Simulation summary

Calculations on NbAg5 [P4/mmm] with HISS yield a V/N of 17.5 Å³/atom.
Calculations on L10 TiIr with r²SCAN+SOC yield a V/N of 14.9 Å³/atom. As measured, it has a volume of 15.21 Å³/atom (diffraction).